When the yttrium oxide YO2 in Fm-3m, #225 is calculated with LDA, the computed electronic band gap is 0.00 eV.
When GeSn3S6Te2 in P3m1 (+3.38% shear strain between [11-20] and [1-100]) is calculated with HSE06+D3(BJ), the computed electronic band gap is 0.00 eV.
When magnesium niobate (MgNb2O6) in P-31m, #162 is calculated with HSE, the computed electronic band gap is 4.76 eV. In experiments on MgNb2O6 (Pbcn), the optical gap is 4.2 eV (single crystal, 15 K, optical absorption edge).
When the hafnium tantalum niobium sulfide HfTaNb2S8 in C2/m, #12 (+3% equibiaxial strain in (100), other strain components zero) is calculated with r²SCAN, the computed electronic band gap is 0.00 eV.
We ran AK13 on C18H8N4O2 in C2/m and found that its computed electronic band gap is 2.07 eV.
When a sheet of BiSbS3 is calculated with r2SCAN+rVV10, the computed electronic band gap is 0.98 eV.
We ran HSE06+D3(BJ) on SnGe3P4 in R-3m, #166 and found that its computed electronic band gap is 0.18 eV.
When the Gd-Sc-Cu compound GdScCu4 in P21/m, #11 is calculated with HSE, the computed electronic band gap is 0.00 eV.
When CI5NS2 in P-1, #2 is calculated with HSE06+D3, the computed electronic band gap is 2.48 eV.
When KTaO3 in Pm-3m is calculated with DD-RSH-CAM, the computed electronic band gap is 4.26 eV. In experiments on KTaO3 (Pm-3m), the band gap is 3.5 eV (n-type).
When RbAgSiF6 in P312, #149 is calculated with HSE, the computed electronic band gap is 5.38 eV.
We ran revM06 on Pb6Se5Te in C2/m (at 2 GPa) and found that its computed electronic band gap is 2.04 eV.
We ran HSE on Sr2SH2 in I4/mmm and found that its computed electronic band gap is 3.59 eV.
When the silver nickel iodide AgNiI4 in C2, #5 ([010]–[100] shear strain: +3%) is calculated with GAM, the computed electronic band gap is 0.00 eV.
When the cobalt gallium selenide Co2Ga2Se5 in P-3m1, #164 (at 3 GPa) is calculated with r2SCAN+rVV10, the computed electronic band gap is 0.00 eV.
When BaLaFeSnO6 in Pc, #7 (cell parameters taken from SrLaFeSnO6) is calculated with vdW-DF-cx, the computed electronic band gap is 0.37 eV.